DFT results

C40 vanadium disilicide
functional: DFT (r2SCAN)
total magnetic moment per atom: 0.08 μ_B/atom

Heusler Co₂TiAl in Fm3̄m, no. 225
functional: r2SCAN0
spin moment of cobalt: 1.71 μB
experiment: ordered moment 0.35 μB (for Co)

L12 ScPt3 in Pm-3m
functional: r2SCAN+D4
formation energy: -1.13 eV/atom
experiment: formation enthalpy -380 kJ/mol, or -0.98 eV/atom

zinc monoselenide (ZnSe)
functional: SCAN
c33: 90.4 GPa
c44: 43.0 GPa
c66: 43.0 GPa
experiment: C44 40.7 GPa (cubic, single crystal, 298 K)

C14 ScFe₂ in P6₃/mmc, no. 194
functional: revPBE+D3
spin moment of scandium: 0.35 μB
spin moment of iron: 1.61 μB

α-sodium aluminum hexafluoride
functional: vdW-DF2
formation energy: -3.44 eV/atom
experiment: formation enthalpy -758 kcal/mol (298 K)

corundum-type Ti2O3 in R-3c
functional: revPBE+D3
c33: 314 GPa
c44: 96.3 GPa
c66: 87.2 GPa

Na2Mg(CO3)2 in R-3
functional: r2SCANh
formation energy: -2.05 eV/atom